Calculations on C3SiSn4 (space group Pmm2) (under 2 GPa pressure) with rVV10 yield a unit-cell edge length a of 3.006 Å, a b-axis length of 3.514 Å, a lattice parameter c of 14.31 Å, a theoretical density of 5.922 g cm⁻³, a mean nearest-neighbour distance of 2.227 Å and a distance from tin to the closest atom in its first coordination shell of 2.117 Å.
Calculations on 4H-SiC (space group P63mc) (+3% biaxial strain in the (0001) plane) with MEAM (force field) yield a mean atomic volume of 11 Å³/atom. Measurements on unstrained SiC (R3m) find a volume of 10.35 Å³/atom (diffraction).
Calculations on ZnSiN2 (space group R3m) (-2.25% uniaxial strain along [11-20], other dimensions held) with PET-OMAD-S (machine-learned potential) yield a lowest zone-centre optic mode frequency (negative when imaginary) of 148.7 cm⁻¹.
With HSE06@PBE, we obtain for GeIn2Na2S6 (space group Cc) a theoretical Eg^dir of 3.363 eV. Experiment gives it a band gap of 3.17 eV (powder, 298 K, UV-vis diffuse reflectance).
Calculations on γ-titanium aluminide (space group P4/mmm) with DFT (r2SCAN) yield a mean atomic volume of 16 Å³/atom.
With DFT (PBEsol), we obtain for Ru4Ge3Si (space group R3) (-2.25% biaxial strain in the (0001) plane) an elastic strain energy of 19.65 meV atom⁻¹ and a mean biaxial stress (tension positive) of -10.05 GPa.
Calculations on In4Ga2As3Sb3 (space group C2) (-1.2% uniaxial strain along [001]) with PET-OMAD-S+D3(BJ) (machine-learned potential) yield an elastic strain energy of 0.538 meV atom⁻¹ and a longitudinal stress in uniaxial tension (+) or compression (−) of -0.492 GPa.
With PBE+D3(BJ), we obtain for CdI2-type MgI2 (space group P-3m1) a single-crystal elastic constant C33 of 21.97 GPa, a single-crystal elastic constant C44 of 5.76 GPa and a νH of 0.250.
Calculations on rocksalt lanthanum phosphide with DFT-LDA (remark: doubtful) yield a DOS near EF (about ±0.2 eV) of 0.104 states/eV per atom.
With r2SCANh, we obtain for HfO8Ti3 (space group P2) a theoretical Eg^dir of 3.981 eV.
Calculations on Cu2LaSi (space group R-3m) with DFT (PBE) yield a DOS near EF (about ±0.2 eV) of 0.563 states/eV per atom and a mean Fermi speed of 4.898 10⁵ m/s.
Calculations on CdCrTe2 (space group R3m) with BLYP yield a magnetic moment per atom of 1.0 μB/atom.